Simulation summary

[DFT-PBEsol] WCu2Ni (I4/mmm): near-Fermi-level density of states (DOS, window half-width ≈ 0.2 eV) = 0.632 states/eV per atom, average Fermi velocity = 2.796 10⁵ m/s, Voigt–Reuss–Hill shear modulus = 73.32 GPa, Young's modulus (Voigt–Reuss–Hill average) = 199.2 GPa, elastic stiffness coefficient c11 = 311.4 GPa, elastic stiffness coefficient c12 = 182.6 GPa
[TM] ScPt7 (Fm-3m): near-Fermi-level density of states (DOS, window half-width ≈ 0.2 eV) = 1.055 states/eV per atom
[SCAN] fct FePt, under 3 GPa: near-Fermi-level density of states (DOS, window half-width ≈ 0.2 eV) = 0.574 states/eV per atom, average Fermi velocity = 5.751 10⁵ m/s, spin polarisation of the electronic states near the Fermi level = -51.79 %, largest on-site spin moment = 3.225 μB; vs measured: FePt (P4/mmm): ordered moment 2.8 μB (for Fe, by neutron diffraction, on a bulk sample)
[hybrid DFT (HSE06)] Y2ZrP3 (I4/mmm), (001) biaxial strain, ε = -1%: near-Fermi-level density of states (DOS, window half-width ≈ 0.2 eV) = 0.224 states/eV per atom, elastic strain energy = 3.789 meV per atom, mean in-plane stress σ∥ (positive = tensile) = -2.970 GPa